According to r2SCAN meta-GGA, orthorhombic Ir2Mn [#62] has a largest local moment of 3.39 μB, a magnetisation μ_0M of 0.00 T, a Fermi-level spin polarization magnitude of 0.0 % and an energy of the lowest non-ferromagnetic order relative to the ferromagnetic state of -270 meV per magnetic atom.
According to r2SCAN+U, Sr2FeO4 [I4/mmm] (remark: the magnetic order is undecided) has a largest local moment of 3.48 μB, a magnetisation μ_0M of 0.50 T, a Fermi-level spin polarization magnitude of 100 % and an energy of the lowest non-ferromagnetic order relative to the ferromagnetic state of 1 meV per magnetic atom. In the lab, it shows an ordered moment of 3.5 μB (for Fe, the largest in a cycloid that falls to 1.9 μB, at 1.8 K, by neutron diffraction, on a powder).
At the r2SCAN+U level, triclinic FeMoO7V [#2] shows a largest local moment of 3.86 μB, a magnetisation μ_0M of 0.00 T and an energy of the lowest non-ferromagnetic order relative to the ferromagnetic state of -11 meV per magnetic atom.
At the r2SCAN+U level, monoclinic MnNa2O4Ru [#12] (remark: the magnetic order is undecided) shows a largest local moment of 4.10 μB, a magnetisation μ_0M of 0.39 T and an energy of the lowest non-ferromagnetic order relative to the ferromagnetic state of -110 meV per magnetic atom.
At the r2SCAN meta-GGA level, rhombohedral AlN2V [#166] shows a largest local moment of 1.30 μB, a magnetisation μ_0M of 0.00 T, a Fermi-level spin polarization magnitude of 0.0 % and an energy of the lowest non-ferromagnetic order relative to the ferromagnetic state of -188 meV per magnetic atom.
At the r2SCAN meta-GGA level, monoclinic ordered W0.5Mo0.5F3 [#13] shows a largest local moment of 1.67 μB, a magnetisation μ_0M of 0.00 T and an energy of the lowest non-ferromagnetic order relative to the ferromagnetic state of -49 meV per magnetic atom.
According to r2SCAN+rVV10, tetragonal GdI5Zn [#85] has a largest local moment of 7.00 μB, a magnetisation μ_0M of 0.00 T and an energy of the lowest non-ferromagnetic order relative to the ferromagnetic state of -1 meV per magnetic atom.
At the r2SCAN+rVV10 level, LiCoMoCl6 [Pnn2] shows a largest local moment of 2.46 μB, a magnetisation μ_0M of 0.00 T and an energy of the lowest non-ferromagnetic order relative to the ferromagnetic state of -89 meV per magnetic atom.
At the r2SCAN+U level, tetragonal BaCl4Cr [#140] shows a largest local moment of 3.44 μB, a magnetisation μ_0M of 0.00 T and an energy of the lowest non-ferromagnetic order relative to the ferromagnetic state of -5 meV per magnetic atom.
According to r2SCAN+U, orthorhombic BaCrF6Sr [#47] has a largest local moment of 2.89 μB, a magnetisation μ_0M of 0.00 T and an energy of the lowest non-ferromagnetic order relative to the ferromagnetic state of -34 meV per magnetic atom.
According to DFT (PBE), orthorhombic AgBiMn2O6 [#74] has a largest local moment of 2.18 μB, a magnetisation μ_0M of 0.00 T, a Fermi-level spin polarization magnitude of 0.0 % and an energy of the lowest non-ferromagnetic order relative to the ferromagnetic state of -18 meV per magnetic atom.
At the r2SCAN meta-GGA level, orthorhombic GdGe3Ni [#65] shows a largest local moment of 7.09 μB, a magnetisation μ_0M of 0.00 T, a Fermi-level spin polarization magnitude of 0.0 % and an energy of the lowest non-ferromagnetic order relative to the ferromagnetic state of -6 meV per magnetic atom.